{"formula": "Rb2MnS2", "sg": "Ibam", "lab value": "a = 7.119, b = 13.14, c = 6.295 Å (diffraction, on the paper's own axes)", "xc": "PBE", "density [g/cm³]": 3.163, "mean distance to the nearest neighbour [Å]": 2.819, "lattice constant a [Å]": 7.136, "lattice constant b [Å]": 13.29, "lattice constant c [Å]": 6.422, "mean distance from the S site to its 2 nearest neighbours [Å]": 2.449}
{"formula": "Cr₂MoCN₂", "sg": "Amm2", "case": "at 2 GPa", "xc": "PBE", "volume [Å³/atom]": 8.8}
{"formula": "In3GaO6", "sg": "R3", "case": "+2% biaxial strain in the (0001) plane", "xc": "PBE0@PBE", "theoretical smallest direct gap [eV]": 3.227}
{"formula": "GaAlO₃", "sg": "R32", "case": "-2.4% (112̄0) biaxial strain", "xc": "PBEsol", "electron effective mass [m_e]": 0.34}
{"formula": "Ca₃CoVO₆", "sg": "C2/c", "xc": "r2SCAN", "largest spin moment on one atom [μB]": 2.620}
{"formula": "Sb₃ScSe₂Te₄", "case": "two-dimensional (2D) nanosheet, in the unit cell of Sb₃GaSe₂Te₄", "xc": "PBE", "hole mass (harmonic mean over directions) [m_e]": 0.793}
{"formula": "CaMn2Si4O12", "sg": "C2", "xc": "HSE03", "remark": "doubtful: differences from other cells or methods may come from unequal k-meshes, smearings or other settings", "largest spin moment on one atom [μB]": 3.330}
{"formula": "YInAlGaO₆", "sg": "R3", "case": "+1% biaxial strain in (0001), no Poisson relaxation", "xc": "HSE06@PBE", "theoretical band gap [eV]": 4.32}
{"formula": "MgCd₂Zn₃O₆", "sg": "P3m1", "xc": "HSE06", "theoretical band gap [eV]": 1.44}
{"formula": "orthorhombic perovskite KNbO₃", "case": "Amm2 symmetry before relaxation", "lab value": "density 4.617 g/cm³ (orthorhombic), a = 4.007 Å (perovskite, on the paper's own axes)", "xc": "PBE", "density [g/cm³]": 4.451, "mean distance to the nearest neighbour [Å]": 2.076, "lattice constant a [Å]": 3.983, "lattice constant b [Å]": 5.790, "lattice constant c [Å]": 5.824, "shortest distance from Nb to another atom [Å]": 1.871}
{"formula": "Fe2CoPd2Ni3", "sg": "Pmm2", "xc": "EAM (force field)", "lowest optical phonon at the zone centre (negative if imaginary) [cm⁻¹]": 116.0}
{"formula": "TaAl₂", "sg": "P6₂22", "xc": "RPBE", "volume [Å³/atom]": 17.2}
{"formula": "TiPtS₄", "sg": "P2/m", "xc": "PBE", "theoretical band gap [eV]": 0.40}
{"formula": "β-HgS", "lab value": "HgS (F-43m): optical gap 0.54 eV (film, absorption edge from transmission and reflection)", "xc": "HSE06", "theoretical band gap [eV]": 0.43}
{"formula": "ordered Sc₁.₅Al₀.₅BN₃", "sg": "Cm", "xc": "r2SCAN", "density [g/cm³]": 3.462, "mean distance to the nearest neighbour [Å]": 1.723, "lattice constant a [Å]": 12.20, "lattice constant b [Å]": 3.164, "lattice constant c [Å]": 6.835, "β of the conventional cell [°]": 103.5}
{"formula": "wurtzite LiI", "lab value": "LiI (Fm-3m): highest zone-centre phonon 144 cm⁻¹ (film, far-infrared transmission)", "xc": "CHGNet 0.3.0 (machine-learned potential)", "remark": "without LO-TO splitting", "highest zone-center phonon [cm-1]": 254}
{"formula": "BaY₂FeO₅", "sg": "Immm", "xc": "SevenNet-0 (machine-learned potential)", "bulk modulus [GPa]": 109}
{"formula": "RuCuAl₄", "sg": "P4/mmm", "case": "-1.5% (110) biaxial strain", "xc": "SCAN", "density of states within about 0.2 eV of the Fermi level [states/eV per atom]": 0.322}
{"formula": "Ag₃Cd", "sg": "Pnnm", "xc": "PBEsol", "longest distance from Ag to its first shell of neighbours [Å]": 2.942}
{"formula": "ScZnInO₄", "sg": "R3m", "xc": "LDA", "shear modulus (Hill average) [GPa]": 56.30, "Young's modulus (Hill average) [GPa]": 152.1, "elastic constant C11 [GPa]": 267.7, "elastic constant C12 [GPa]": 168.5, "elastic constant C13 [GPa]": 105.8}
{"formula": "GaAlAsSb", "sg": "P3m1", "xc": "LDA", "remark": "without LO-TO splitting", "highest zone-center phonon [cm-1]": 329}
{"formula": "In₄NP₂Sb", "sg": "P4̄m2", "case": "applied [001]–[100] shear of +2.25%", "xc": "PBEsol", "remark": "doubtful", "density of states within about 0.2 eV of the Fermi level [states/eV per atom]": 0.088}
{"formula": "rutile-type NiF₂", "lab value": "shear modulus 45.9 GPa, ordered moment 2 μB (rutile, for Ni), Poisson's ratio 0.331 (rutile, 300 K, Hill average from single-crystal elastic constants, ultrasonic pulse), longitudinal speed of sound 6.147 km/s (rutile, 300 K, isotropic Hill average from single-crystal elastic constants, ultrasonic pulse)", "xc": "PBEsol", "shear modulus (Hill average) [GPa]": 42.21, "Young's modulus (Hill average) [GPa]": 113.9, "largest spin moment on one atom [μB]": 1.562, "Poisson's ratio (Hill average)": 0.349, "longitudinal speed of sound in a polycrystal [km/s]": 6.079}
{"formula": "Ge₂SiN₄", "sg": "P2₁/m", "case": "+1.6% (001) biaxial strain", "xc": "PET-OMAD-S+D3(BJ) (machine-learned potential)", "energy relative to the unstrained cell [meV/atom]": 6.676, "mean in-plane stress, positive in tension [GPa]": 5.709}
{"formula": "ZrGeO₄", "sg": "P2/c", "xc": "PBE", "remark": "doubtful", "hole mass (harmonic mean over directions) [m_e]": 2.626}
{"formula": "ordered Sn₀.₅Ge₀.₅O₂", "sg": "Cmmm", "case": "in the unit cell of TiGeO₄", "xc": "MACE-MPA-0 (machine-learned potential)", "lowest optical phonon at the zone centre (negative if imaginary) [cm⁻¹]": 39.86}
{"formula": "SrFeO₂", "sg": "P4/mmm", "case": "+1.6% (001) biaxial strain", "xc": "WC", "magnetic moment [μB/atom]": 0.76}
{"formula": "Sr₂H₂ClBr", "sg": "P4mm", "case": "at 8 GPa", "xc": "HSE06@PBE", "theoretical band gap [eV]": 4.44}
{"formula": "SnCdSSe", "case": "two-dimensional (2D) nanosheet", "xc": "PBEsol", "mean distance to the nearest neighbour [Å]": 2.558, "height between the outermost atoms [Å]": 2.713, "lattice constant a [Å]": 4.158, "lattice constant b [Å]": 4.299, "mean distance from the Cd site to its 3 nearest neighbours [Å]": 2.526}
{"formula": "zinc-blende GaAs", "sg": "F-43m", "lab value": "highest zone-centre phonon 269.1 cm⁻¹ (polycrystal, 295 K, micro-Raman)", "xc": "revPBE", "remark": "without LO-TO splitting", "highest zone-center phonon [cm-1]": 251}
{"formula": "Zr₆BiSb", "sg": "P6̄m2", "xc": "RPBE", "density of states within about 0.2 eV of the Fermi level [states/eV per atom]": 1.241}
{"formula": "LiAuSb", "sg": "F-43m", "case": "+3% uniaxial strain along [110]", "xc": "PBE", "density of states at the Fermi level [states/eV per atom]": 0.439, "mean Fermi velocity [10⁵ m/s]": 7.629, "energy relative to the unstrained cell [meV/atom]": 1.679, "uniaxial stress, positive in tension [GPa]": 0.985}